Computed values

Q: What does HSE06 hybrid DFT give for AlKSeS (space group C2, No. 5)?
A: The computed E$_{gap}$ is 4.05 eV.

Task: estimate the HSE06+D3(BJ) result for NbHf$_2$Te$_6$ (space group C2/m, No. 12).
Answer: computed E$_{gap}$ 0.00 eV

Q: What does HISS give for the perovskite CoNaF$_3$ (100) surface (11.2 Å film) (remark: not the ground state)?
A: The computed E$_{gap}$ is 6.05 eV.

Q: What does B1WC give for ZnCd$_5$S$_4$Te$_2$ (space group Pmm2, No. 25)?
A: The computed E$_{gap}$ is 1.24 eV.

Q: What does DFT (PBEsol) give for a (001) film of HfGe (about 10 Å thick, with Si for the outermost Ge)?
A: The computed E$_{gap}$ is 0.00 eV.

Task: estimate the SOGGA result for Rb2PdH4 (space group I4/mmm).
Answer: computed E$_{gap}$ 2.53 eV

Task: estimate the HSE06 hybrid DFT result for ordered Cs$_{1.5}$Rb$_{0.5}$CdPb (space group Pm, No. 6).
Answer: computed E$_{gap}$ 0.52 eV

Q: What does HSE12 give for the Ag$_2$RhSr$_4$ (110) surface (space group C2/m, No. 12) (13.2 Å film)?
A: The computed E$_{gap}$ is 0.00 eV.

Task: estimate the HSE06+D3(BJ) result for Lu$_2$CAt$_2$ (space group P$\bar{3}$m1, No. 164).
Answer: computed E$_{gap}$ 0.66 eV

Task: estimate the HSE06 hybrid DFT result for the (110) surface of Ti2TaMo3 (space group P4mm) (4.4 Å film).
Answer: computed E$_{gap}$ 0.00 eV

Q: What does HSE06 hybrid DFT give for BiLaO$_4$ (space group C2/c, No. 15)?
A: The computed E$_{gap}$ is 2.63 eV.

Q: What does HSE06 hybrid DFT give for a (010)-oriented film of CoFe$_3$Mn (about 8 Å thick (on the ordered crystal's own axes))?
A: The computed E$_{gap}$ is 0.00 eV.

Q: What does MS2 give for a free-standing 2D crystal of bismuth selenobromide (space group P6$_3$mc, No. 186) (1 layer)?
A: The computed E$_{gap}$ is 1.76 eV.
In the lab, bulk BiSeBr (Pnma) shows an optical gap of 1.5 eV (light polarised E parallel to c).

Q: What does HSE06 hybrid DFT give for TiNb2C2 (space group C2/c)?
A: The computed E$_{gap}$ is 0.00 eV.

Task: estimate the vdW-DF2 result for AgGaOS (space group P21/c).
Answer: computed E$_{gap}$ 0.70 eV

Task: estimate the DFT (PBEsol) result for the NiCa$_2$C$_2$ (010) surface (space group P$\bar{3}$m1, No. 164) (6.6 Å film).
Answer: computed E$_{gap}$ 0.00 eV

Q: What does HSE06 hybrid DFT give for the alpha-iron disilicide (001) surface (15.3 Å film)?
A: The computed E$_{gap}$ is 0.00 eV.
Experimentally, bulk FeSi2 (Cmce) has a band gap of 0.88 eV (thermal gap extrapolated to 0 K, intrinsic range, resistivity vs temperature).

Q: What does rMS-RPBEl give for a (110)-oriented film of AgNbZr$_2$ (about 7 Å thick)?
A: The computed E$_{gap}$ is 0.00 eV.

Q: What does DFT (PBEsol) give for the orthorhombic inverse perovskite Sr$_3$SiO (100) surface (14.1 Å film) (remark: doubtful: the gap is so narrow that the bands may be crossed or inverted)?
A: The computed E$_{gap}$ is 0.14 eV.
Experimentally, Sr3SiO (Pnma) has an optical gap of 0.84 eV (from a Tauc plot for a direct gap, at room temperature, by diffuse reflectance, on a pressed powder).

Q: What does DFT (PBEsol) give for the AlB$_2$N$_2$P (100) surface (space group I$\bar{4}$m2, No. 119) (5.9 Å film) (remark: doubtful: the cells may differ in a second way, such as a distortion that only some of them made, so their differences needn't come from the stated change)?
A: The computed E$_{gap}$ is 0.60 eV.

Q: What does HSE06 hybrid DFT give for quicklime (space group P6$_3$/mmc, No. 194)?
A: The computed E$_{gap}$ is 4.57 eV.
Experiment gives CaO (rock-salt, Fm-3m) a band gap of 7.09 eV.

Task: estimate the r2SCAN meta-GGA result for SrCaRu4Ga10 (space group C2/m).
Answer: computed E$_{gap}$ 0.00 eV

Q: What does DFT-LDA give for the ordered InP$_{0.8}$As$_{0.2}$ (11$\bar{2}$0) surface (space group R$\bar{3}$m, No. 166) (7.7 Å film)?
A: The computed E$_{gap}$ is 0.00 eV.

Q: What does DFT-LDA give for ordered CsPbI$_{1.75}$Cl$_{1.25}$ (space group Pm, No. 6)?
A: The computed E$_{gap}$ is 2.25 eV.